Calculated properties

Calculations on Li7O3F [P-3m1] with r2SCAN yield a mean atomic volume of 8.3 Å³ per atom.
Calculations on Al1 Mg1 P2 Rb1 [No. 14] with r2SCAN yield a mean atomic volume of 24.5 Å³ per atom.
With r2SCAN+rVV10, we obtain for Ag8In7CmTe12Se4 [P1] a mean atomic volume of 32.3 Å³ per atom.
Calculations on Ca10NiCr9O38(O2) [C2] with r2SCAN+U yield a mean atomic volume of 13.7 Å³ per atom.
With r2SCAN+rVV10, we obtain for In17 N12 [No. 115] a mean atomic volume of 17.5 Å³ per atom.
With PBEsol, we obtain for C4 Hf3 Zr1 [No. 221] a mean atomic volume of 12.3 Å³ per atom.
With r2SCAN, we obtain for Ag1 Be1 Li1 S4 Si1 [No. 82] a mean atomic volume of 18.5 Å³ per atom.
Calculations on alpha-quartz-type GaAsO4 [P3121] with r2SCAN yield a mean atomic volume of 13.8 Å³ per atom. In the lab, GaAsO4 (P3121) shows a volume of 13.63 Å³/atom (293 K, diffraction).
With r2SCAN, we obtain for NbO-type ReN a mean atomic volume of 11.0 Å³ per atom.
With r2SCAN, we obtain for S9 V5 [No. 5] a mean atomic volume of 17.8 Å³ per atom.
With r2SCAN, we obtain for As7 Ho2 Rh12 [No. 147] a mean atomic volume of 15.7 Å³ per atom.
Calculations on Al7 Li1 S16 V5 [No. 1] with r2SCAN+rVV10 yield a mean atomic volume of 18.1 Å³ per atom.
Calculations on Ag6Re2O8TeSe [P21] with HSEsol yield a mean atomic volume of 19.9 Å³ per atom.
With r2SCAN, we obtain for O48 Si23 Sn1 [No. 5] a mean atomic volume of 12.8 Å³ per atom.
With r2SCAN+rVV10, we obtain for matlockite PbClF a mean atomic volume of 20.0 Å³ per atom. In the lab, it shows a volume of 20.31 Å³/atom (diffraction).
With r2SCAN+rVV10, we obtain for Cs1 Ni12 Sr7 [No. 156] a mean atomic volume of 25.2 Å³ per atom.
With r2SCAN, we obtain for W3Ge [P4/nmm] a mean atomic volume of 15.5 Å³ per atom.
With r2SCAN, we obtain for C3 Na2 Sr1 [No. 139] a mean atomic volume of 15.5 Å³ per atom.
With r2SCAN, we obtain for Ba3 Ir6 O19 Rb1 [No. 146] a mean atomic volume of 14.6 Å³ per atom.
With r2SCAN+rVV10, we obtain for arsenolite (As4O6) [No. 227] a mean atomic volume of 16.2 Å³ per atom. As measured, it has a volume of 16.98 Å³/atom (diffraction).
Calculations on IrPtCu2Be4 [I4/mmm] with r2SCAN yield a mean atomic volume of 10.4 Å³ per atom.
With r2SCAN, we obtain for Ba4 Ca1 N12 W4 Y1 [No. 65] a mean atomic volume of 15.2 Å³ per atom.
With r2SCAN, we obtain for O12 Ta1 W1 Y5 [No. 2] a mean atomic volume of 13.4 Å³ per atom.
Calculations on gamma-NaV2O5 with r2SCAN yield a mean atomic volume of 13.1 Å³ per atom. As measured, NaV2O5 (Pmmn) has a volume of 12.25 Å³/atom (295 K, diffraction).
Calculations on H1 O5 Rb5 Si1 [No. 12] with r2SCAN yield a mean atomic volume of 19.0 Å³ per atom.
Calculations on NaBiTe2 [R-3m] with r2SCAN+rVV10 yield a mean atomic volume of 32.3 Å³ per atom.
With optB86b-vdW, we obtain for CaCu2Te2 [R-3m] a mean atomic volume of 23.9 Å³ per atom.
With r2SCAN, we obtain for LuIn3O6 [I212121] a mean atomic volume of 13.4 Å³ per atom.
Calculations on F1 N1 Th1 [No. 166] with r2SCAN+rVV10 yield a mean atomic volume of 15.6 Å³ per atom.
With r2SCAN+U, we obtain for BaSrCoUO6 [P21] a mean atomic volume of 14.3 Å³ per atom.
With r2SCAN+U, we obtain for Mo3 O12 Rh2 [No. 148] a mean atomic volume of 16.8 Å³ per atom.
Calculations on Li3 Na1 Se3 Te1 Ti1 [No. 62] with r2SCAN+rVV10 yield a mean atomic volume of 24.6 Å³ per atom.